Calculated properties

With DFT (r2SCAN), we obtain for Y2Ni2Ga3 in #12 a calculated VBM–CBM gap of 0.0 eV.
With DFT (r2SCAN), we obtain for Mg4RuZn3 in #123 a volume of 17 A^3/atom.
With PET-OMat-S (machine-learned potential), we obtain for FeCo7 in #47 a bulk modulus of 173 GPa.
With MS-PBEl, we obtain for YO2 in #141 an electronic density of states near the Fermi level (within about 0.2 eV) of 2.158 states/eV per atom and an E − E(C2/m) of 535.9 meV atom⁻¹.
Calculations on BaRu2SiP in #107 (uniaxial [001] strain of -1%) with DFT (r2SCAN) yield an average strain perpendicular to the loading direction of 0.181 %.
Calculations on Heusler UNi2In (+3.6% (001) biaxial strain) with SevenNet-l3i5 (machine-learned potential) yield an energy difference ΔE with respect to the unstrained lattice of 23.09 meV atom⁻¹ and a ⟨σ_∥⟩ (tension positive) of 5.964 GPa.
Calculations on NbNi3 in #11 with DFT (r2SCAN) yield a volume of 12 A^3/atom. As measured, NbNi3 (Pmmn) has a volume of 12.44 Å³/atom (diffraction).
Calculations on Ca5P8 in #12 (under biaxial strain of +2% in the (001) plane, other dimensions fixed) with hybrid DFT (HSE06) yield a calculated minimum direct energy gap of 2.031 eV, a harmonic average of the effective mass of holes over crystal directions of 0.739 m_e, an energy difference ΔE with respect to the unstrained lattice of 7.110 meV atom⁻¹ and a ⟨σ_∥⟩ (tension positive) of 2.526 GPa.